{"formula": "tetragonal ZrSiO4", "sg": "I41/amd, No. 141", "measured": "bulk modulus = 227 GPa (zircon, tetragonal, single crystal, high-pressure single-crystal XRD)", "xc": "a learned potential, Reuss's bound at 300 K, on a structure that the potential relaxed and DFT didn't", "Reuss-averaged bulk modulus BR at 300 K (ML potential) [GPa]": 227.7}
{"formula": "trigonal In7Sn2", "sg": "P-31m, No. 162", "xc": "DFT (r2SCAN)", "magnetic moment [Bohr magnetons per atom]": 0.00}
{"formula": "hexagonal BaRh", "sg": "P63/mmc, No. 194", "xc": "rev-vdW-DF2", "average volume per atom [Å^3/atom]": 34.0}
{"formula": "orthorhombic GeAsSe", "sg": "Pnna, No. 52", "xc": "r2SCAN+rVV10", "calculated direct band gap [eV]": 1.90}
{"formula": "Hf3C2N", "sg": "Immm", "xc": "DFT (PBEsol)", "bulk elastic modulus [GPa]": 262}
{"formula": "LaFe2Ge2", "sg": "I4/mmm", "xc": "DFT (r2SCAN)", "average volume per atom [Å^3/atom]": 18.3}
{"formula": "Na5BiO5", "sg": "C2/m", "case": "(010) surface", "xc": "DFT (r2SCAN)", "surface energy [J m⁻²]": 0.48}
{"formula": "orthorhombic Ba4MnTiO8", "sg": "Cmmm, No. 65", "xc": "r2SCAN+U", "volumetric mass density [g/cc]": 6.19, "decomposition energy ΔEd (compound minus competing phases) [meV atom⁻¹]": 8}